At the RPBE level, VCuLiO4 (space group #74) (remark: it relaxed far from the starting structure; of the electrons alone, at long wavelengths) shows a refr. index of 2.26 and a n_max − n_min of 0.506.

According to AFQMC, under hydrostatic pressure, cubic BAs (space group F-43m) (on the r2SCAN structure) (remark: in a supercell of 8 atoms, carried to the infinite crystal by the RPA) has a bulk modulus of 145 GPa. As measured, it has a bulk modulus of 142 GPa (cubic, single crystal).

According to DFT-r2SCAN, C14 YOs2 (space group P63/mmc) has a crystal cohesive energy of 7.12 eV per atom.

According to r²SCAN+rVV10, Pb4V2O21Se6 (space group #43) has a crystal cohesive energy of 4.38 eV per atom.

At the PET-MAD, harmonic, on a structure that the potential relaxed and DFT didn't level, corundum-type Ta2Mg4O9 (remark: without LO-TO splitting) shows an ω_max(Γ) of 820 cm^-1. As measured, Ta2Mg4O9 (P-3c1) has a highest zone-centre phonon of 823 cm⁻¹ (powder, 84 K, Raman scattering).

At the LAK level, GdAl2 (space group Fd-3m) shows a polycrystalline shear modulus G of 69.0 GPa, an orientation-averaged Young's modulus of 162 GPa, an aggregate Poisson's ratio of 0.178, a second-order elastic constant C11 of 184 GPa, a second-order elastic constant C12 of 33.8 GPa and a second-order elastic constant C13 of 33.8 GPa. In the lab, it shows a C11 of 169.3 GPa (4 K, measured elastic constants) and a C12 of 34.92 GPa (4 K, measured elastic constants).

At the SCAN level, K2Te (space group Fm-3m) shows a volume per atom of 45.1 Å³/atom. When it is measured, the volume is 45.15 Å³/atom (diffraction).

According to revTPSS, BiCsGeS4 (space group #14) has a volume per atom of 29.2 Å³/atom. In experiments on it, the volume is 28.72 Å³/atom (153 K, diffraction).

At the vdW-DF3-opt2 level, Mo5Ge3 (space group #193) shows a m_spin(Mo) of 0.00 μ_B.

According to HSEsol, chalcopyrite InAgSe2 (space group #122) has a calculated minimum direct band gap of 0.85 eV. Experiment gives InAgSe2 (I-42d) a band gap of 1.18 eV.

At the MS2 level, C15 ZrFe2 (space group Fd-3m) shows a total magnetic moment per atom of 1.04 μB per atom. Measurements on it find a saturation moment per atom of 1.03 μB (MgCu2 type).

At the DFT-r2SCAN level, Au3Hf (space group #59) shows an enthalpy of formation of -0.52 eV per atom.